formula & space group & case & method & volume [Å^3/atom] & measured \\
\hline
SnGe & Pmna, #53 & (001) plane strained biaxially by +1% & r2SCAN & 29.0 & - \\
LaY4N5 & R-3m, #166 & - & PET-MAD-S 1.6 (machine-learned potential) & 15.4 & - \\
MoCo2Al & P4/mmm & - & SevenNet-0 (machine-learned potential) & 12.3 & - \\
Rb2Li3FeO4 & Ibam & - & PBE+U & 14.3 & - \\
AuAl5S8 & F-43m, #216 & - & r2SCAN & 18.3 & - \\
hexagonal chromium disilicide & - & - & PBE & 11.8 & volume = 12.02 Å³/atom (diffraction) \\
Sn2PtS3Se3 & Cm, #8 & (001) plane strained biaxially by +0.8% & rVV10 & 23.8 & - \\
Si7Ge3Sn4 & R3m, #160 & under an applied pressure of 1.5 GPa & LDA & 23.0 & - \\
alpha-cadmium diphosphide & - & - & AM05 & 23.0 & volume = 23.07 Å³/atom (diffraction) \\
FeCo3PtNi3 & Pmm2, #25 & uniaxial [010] strain of -2.4% & EAM (force field) & 11.2 & - \\
Mg4SnSiO8 & P3m1 & - & PBEsol & 11.3 & - \\
Cu2InScO4 & P-3m1 & - & PBEsol & 13.3 & - \\
Sr2HfSnO6 & I4/m, #87 & uniaxial [110] strain of -3% & SevenNet-l3i5 (machine-learned potential) & 13.6 & - \\
cesium silver antimony chloride double perovskite & Fm-3m, #225 & - & PET-OMAD-S+D3(BJ) (machine-learned potential) & 28.4 & volume = 30.32 Å³/atom (213 K, diffraction) \\
FeMn & Pm-3m, #221 & - & r2SCAN & 11.8 & - \\
rock-salt rubidium fluoride & Fm-3m, #225 & - & MACE-MPA-0 (machine-learned potential) & 23.4 & volume = 22.43 Å³/atom (diffraction) \\
germanium (Ge) & P63/mmc, #194 & - & PBEsol & 18.5 & Ge (Fd-3m): volume = 22.64 Å³/atom (298 K, diffraction) \\
WMoS4 & P-6m2 & - & PBE+D3(BJ) & 17.3 & - \\
Sr2HfTiO6 & P4/mmm & - & PBEsol & 12.9 & - \\
Mn6Ga2CN & P4/mmm, #123 & uniaxial [001] strain of -0.75% & PBE & 10.8 & - \\
HZO (HfZrO4) & Pc, #7 & (010) plane strained biaxially by +1% & vdW-DF2 & 12.7 & - \\
B2 YMg & - & - & PBEsol & 26.5 & volume = 27.20 Å³/atom (diffraction) \\
TaNbMo3 & Cm, #8 & - & rev-vdW-DF2 & 16.4 & - \\
PdPtSbPb & P3m1, #156 & - & PBE & 22.0 & - \\
cadmium telluride (CdTe) & P63/mmc, #194 & - & PET-OMat-S (machine-learned potential) & 34.7 & CdTe (F-43m): volume = 34.01 Å³/atom (diffraction) \\
Cd3ZnS4 & P-43m & at 1.5 GPa & PET-MAD-S 1.6 (machine-learned potential) & 23.2 & - \\
BaCa2Ti3O9 & Cmmm, #65 & - & PBEsol & 11.8 & - \\
BaPbRu2O6 & Imm2, #44 & - & MACE-MPA-0 (machine-learned potential) & 13.2 & - \\
Ag5CuSn2 & Pm, #6 & uniaxial [001] strain of -0.5% & PBEsol & 17.5 & - \\
Hf2Ti3Mo3N8 & Pm & at 10 GPa & PBE & 10.1 & - \\
NaAlNb2O6 & P4/mmm, #123 & - & PBE & 12.8 & - \\
LuSi2NbO8 & I-4m2, #119 & (100) plane strained biaxially by +2.4% & PBE & 11.5 & - \\